Na₄HgTl₃ in #115 / DFT-PBE / average volume per atom: 27 Å^3/atom
GeSi₂O₆ in #21 / DFT (LDA) / calculated band gap: 4.6 eV
beta-Si3N4 in P63/m, at 4 GPa, started as P63 / GFN1-xTB (tight binding) / average volume per atom: 11 Å^3/atom; vs expt.: Si3N4 (P63/m) at ambient pressure: volume = 10.39 Å³/atom (200 K, diffraction)
Cs2CdPbF6 in Fm-3m / PBEsol+D3 / average volume per atom: 20 Å^3/atom
Bi2VPO8 in I-4 / DFT-PBE / hole eff. mass (directional harmonic avg.): 1.114 mₑ
ordered In₀.₅Ga₀.₅S, 2D form, +0.5% biaxial strain in its plane / DFT-PBEsol (remark: without LO-TO splitting) / highest phonon wavenumber at q = 0 (without LO–TO splitting): 330 cm-1
W2CSi in R-3m / WC / DOS within ~0.2 eV of E_F: 0.555 states/eV per atom / ⟨v_F⟩: 5.020 10⁵ m/s
La3NbO7 in Cmmm / SevenNet-0 (machine-learned potential) / min. optical phonon freq. at Γ (imag. as negative): -72.82 cm-1